{"formula": "HfZr2NbSi4", "sg": "Pmm2", "xc": "PET-OMat-S (machine-learned potential)", "volume [Å^3/atom]": 17.6}
{"formula": "cubic ZrBaO3", "sg": "No. 221", "measured": "volume = 14.73 Å³/atom (diffraction)", "xc": "rigid-ion Morse (force field)", "volume [Å^3/atom]": 14.8}